Computed values

DFT (LDA) gives monoclinic SnPbSi2Ge4 (#6) an electronic density of states near the Fermi level (within about 0.4 eV) of 0.106 states/eV per atom.
PET-OMAD-S (machine-learned potential) predicts that In3Ga2AlAs6 (C222) has a Debye temperature (elastic) of 266.2 K.
DFT-r2SCAN gives TaWCN (Pmm2) an electronic density of states near the Fermi level (within about 0.2 eV) of 0.110 states/eV per atom.
DFT-PBE gives Ca6SnPbO2 (Fm-3m) a calculated E_gap of 0.0 eV.
r2SCAN+D3(BJ) gives cubic LiCuS (#216) (remark: without LO-TO splitting) a top zone-centre optical mode of 397 1/cm.
DFT-PBEsol predicts that trigonal Hg3Mg3SeTe5 (#156) has a calculated E_gap of 0.3 eV.
PET-OMat-S (machine-learned potential) gives LaYGa2O6 (P4/mmm) (remark: without LO-TO splitting) a top zone-centre optical mode of 757 1/cm.
DFT-HSE06 gives a two-dimensional structure of ZrTiSeS3O2 (ε_biax = +2% in plane) (remark: doubtful) a conduction band minimum below the vacuum level of 4.2 eV.
PET-OMAD-S (machine-learned potential) gives β-NaS (#194) a total-energy difference E − E_P-62m of -5.88 meV per atom.
SevenNet-l3i5+D3(BJ) (machine-learned potential) predicts that wurtzite AlN (P63mc) (+0.5% uniaxial strain along [0001]) has a ΔE vs. the undeformed cell of 0.249 meV per atom and an applied uniaxial stress (σ > 0 for tension) of 1.530 GPa.
Measurements on SiC (R3m) find a volume of 10.33 Å³/atom (diffraction). non-SCC DFTB (tight binding) predicts that hexagonal SiC (#194) has a V/N of 12 A^3/atom.
DFT-PBE predicts that tetragonal Ti2S2Te (#109) (at the lattice parameters of Ga2S2Te) has an average nearest-neighbour interatomic distance of 2.413 Å and an average Ti-site bond length (4 nearest neighbors) of 2.435 Å.
non-SCC DFTB (tight binding) predicts that wurtzite BN has a conduction-band effective mass of 0.73 m0.
GFN1-xTB (tight binding) predicts that tetragonal Pb4SnTe5 (#139) has a B0 of 97 GPa.
As measured, SnSSe (alloy, P-3m1) has a band gap of 1.59 eV (nanostructure, diffuse reflectance). GW (G0W0@LDA) predicts that Janus SnSSe has a calculated E_gap of 1.1 eV.
DFT-PBEsol predicts that trigonal Ba2CoCuO6 (#164) (ε_[0001] = -3%, uniaxial) has a V/N of 13 A^3/atom.
PET-OMat-S+D3(BJ) (machine-learned potential) predicts that monoclinic TaNbP2 (#7) (+2% biaxial strain parallel to (001), zero out-of-plane strain) has a ΔE vs. the undeformed cell of 19.60 meV per atom and an average in-plane stress (tensile positive) of 9.633 GPa.
DFT (LDA) gives orthorhombic Ti2CuAl (#47) an electronic density of states near the Fermi level (within about 0.2 eV) of 0.953 states/eV per atom and an average band velocity magnitude at EF of 3.289 10⁵ m/s.
MACE-MPA-0 (machine-learned potential) gives wurtzite AlP (#186) a V/N of 21 A^3/atom.
DFT-PBEsol predicts that CoPtSi2 (Pmc21) (+1.12% shear strain between [100] and [010]) has an average nearest-neighbour interatomic distance of 2.289 Å, a distance from cobalt to the closest atom in its first coordination shell of 2.256 Å and a longest center-to-vertex distance in the Co coordination polyhedron of 2.854 Å.
PET-OMAD-S (machine-learned potential) predicts that Y6ScGaN8 (C2/m) has a shear modulus (VRH average) of 99.45 GPa and a VRH-averaged elastic modulus E of 249.0 GPa.
DFT (LDA) predicts that tetragonal TaMoN (#129) (remark: doubtful: it includes the strain energy of another functional's geometry) has a formation energy per atom of -1.1 eV per atom.
PBE+U predicts that trigonal Ba2CoVO6 (#164) has a maximum atom-resolved spin moment of 0.000 μ_B.
SevenNet-l3i5 (machine-learned potential) predicts that MnFeGe4 (I422) (-1% biaxial strain in the (100) plane) has a ΔE vs. the undeformed cell of 1.543 meV per atom and an average in-plane stress (tensile positive) of -1.719 GPa.
PBE+D4 gives monoclinic InGa2AlO6 (#8) ((001) biaxial strain, ε = -0.8%) an orientationally averaged effective hole mass (harmonic average) of 5.211 m0.
DFT-PBE gives HfWV2O8 (Pmmm) a V/N of 11 A^3/atom.
HSE06@PBE predicts that orthorhombic CsPbBr3 (#38) (ε_[010] = +2.4%, uniaxial) has a calculated E_gap of 2.4 eV.
DFT (LDA) gives rhombohedral WS2 (remark: doubtful: it includes the strain energy of another functional's geometry) an E − E_2H of 1.21 meV per atom.
DFT-PBE predicts that monoclinic CoNiCuSn (#11) (uniaxial strain ∥ [001]: +1.5%, transverse dimensions constant) has an electronic density of states near the Fermi level (within about 0.2 eV) of 0.985 states/eV per atom, a spin polarisation of the electronic states near the Fermi level of -49.96 %, a maximum atom-resolved spin moment of 1.249 μ_B, a ΔE vs. the undeformed cell of 1.804 meV per atom and an applied uniaxial stress (σ > 0 for tension) of 2.932 GPa.
DFT-PBEsol predicts that orthorhombic Pd2Si (#58) (at 5 GPa) has an electronic density of states near the Fermi level (within about 0.4 eV) of 0.425 states/eV per atom.
DFT-HSE06 predicts that SnSiSe4 (C2) has a calculated E_gap of 1.9 eV.
rigid-ion Morse (force field) predicts that rhombohedral ScZnAlO4 (#160) ((0001) biaxial strain, ε = -3%) has a V/N of 10 A^3/atom.